{"compound": "GaGeAs", "space_group": "P3m1", "method": "r2SCAN+rVV10", "total magnetic moment per atom [μ_B/atom]": 0.00}
{"compound": "B3O2F5", "space_group": "P21", "method": "GW (G0W0@r2SCAN)", "calculated VBM–CBM gap [eV]": 13.53}
{"compound": "Nb2B", "space_group": "I4/m", "method": "r²SCAN", "formation energy per atom [eV atom⁻¹]": -0.53}
{"compound": "Li4ZrGa6Al9", "space_group": "R-3m", "method": "r²SCAN", "ρ [g cm⁻³]": 4.00, "formation energy with respect to competing phases [meV/atom]": 62, "atomization energy per atom [eV atom⁻¹]": 3.27, "D(E_F) [per eV per atom]": 0.28}
{"compound": "MnCo6As4", "space_group": "P-6m2", "method": "r²SCAN", "remark": "the magnetic order is undecided", "total magnetic moment per atom [μ_B/atom]": 0.68}
{"compound": "SbAsTe3", "space_group": "C2/m", "method": "r2SCAN+rVV10", "total magnetic moment per atom [μ_B/atom]": 0.00}
{"compound": "Ge4CO6", "space_group": "F-43m", "method": "r²SCAN", "largest principal effective mass of holes [m_e]": 12.89, "energy separation between the highest and second-highest valence bands at the VBM k-point [eV]": 0.00, "smallest energy separation to the next band among states near the valence band maximum [eV]": 0.00, "splitting between the spin-up and spin-down valence band maxima [eV]": 0.00}
{"compound": "TiV2O6", "space_group": "Amm2", "method": "HSEsol", "average volume per atom [Å³ per atom]": 9.7}
{"compound": "Pt2Te13", "space_group": "P21/m", "method": "r2SCAN+rVV10", "formation energy per atom [eV atom⁻¹]": -0.07}
{"compound": "BaCu2SiTe4", "space_group": "Cc", "method": "r2SCAN+rVV10", "total magnetic moment per atom [μ_B/atom]": 0.00}
{"compound": "Ba2Mn2TiSi2O9(PO4)", "space_group": "P-1", "method": "r2SCAN+U", "bulk modulus B_0 [GPa]": 83}
{"compound": "WMo2O6", "space_group": "P-31m", "system": "carriers: both", "method": "HSE06 with spin-orbit coupling where it matters, over all directions", "remark": "without spin-orbit coupling", "conduction-band effective mass [m_e]": 1.55}
{"compound": "Hf2N", "space_group": "Fd-3m", "method": "r²SCAN", "total magnetic moment per atom [μ_B/atom]": 0.00}
{"compound": "Sr2EuMgSi2O8", "space_group": "P2/c", "system": "temperature: 300", "method": "Boltzmann equation in r2SCAN", "mean phonon Γ/ω (r2SCAN, 300 K) [%]": 3.8, "ratio of coherence conductivity κ_c to total lattice thermal conductivity κ_L at 300 K (BTE with the r2SCAN functional) [%]": 45.67}
{"compound": "BaLa2ZnS5", "space_group": "I4/mcm", "method": "strained cells' stresses (r2SCAN)", "longitudinal modulus C_L as entered in AMSET [GPa]": 109}
{"compound": "Ag2ZnGeTe4", "space_group": "I-4", "system": "temperature: 900, bands: hse06, carriers: holes, doping: 19", "method": "strained cells' levels (r2SCAN, without spin-orbit coupling)", "DP constant for holes [eV]": 2.9}
{"compound": "PdGeS", "space_group": "P213", "method": "r2SCAN+rVV10", "average volume per atom [Å³ per atom]": 17.1}
{"compound": "Pd3S", "space_group": "R32", "system": "(10-11) surface", "method": "r²SCAN", "WF [eV]": 4.92}
{"compound": "platinum dibromide (PtBr2)", "space_group": "Pnnm", "method": "HSE06", "calculated VBM–CBM gap [eV]": 2.47}
{"compound": "Ga2Al3SeI9", "space_group": "P1", "method": "r²SCAN", "average volume per atom [Å³ per atom]": 44.3}
{"compound": "osmium disilicide (OsSi2)", "space_group": "Cmce", "method": "a learned potential, Reuss's bound at 300 K, on a structure that the potential relaxed and DFT didn't", "Reuss bulk modulus at 300 K from a machine-learning interatomic potential [GPa]": 212.9}
{"compound": "Sr3Al2Ge2", "space_group": "Immm", "method": "r²SCAN", "total magnetic moment per atom [μ_B/atom]": 0.00}
{"compound": "dilithium peroxide (Li2O2)", "space_group": "Pnnm", "system": "element: Li", "method": "harmonic phonons in HSE06 (as a correction to r2SCAN's)", "HSE06 frequency of the softest zone-centre optic mode (negative when imaginary) [1/cm]": 114, "highest zone-centre mode wavenumber from HSE06 neglecting LO/TO splitting [1/cm]": 945, "wavenumber of the softest cell-doubling phonon with the HSE06 hybrid functional (negative when imaginary) [1/cm]": 79, "HSE06 imaginary soft-mode frequency (most negative value, 0 if none) [1/cm]": 0, "highest phonon wavenumber from the HSE06 hybrid functional [1/cm]": 947, "first moment of the normalized HSE06 phonon DOS [1/cm]": 408, "measured": "Li2O2 (P63/mmc): highest zone-centre phonon 790 cm⁻¹ (powder, Raman)"}
{"compound": "YPd5Zn2", "space_group": "I4/mmm", "method": "r²SCAN", "formation energy per atom [eV atom⁻¹]": -0.73}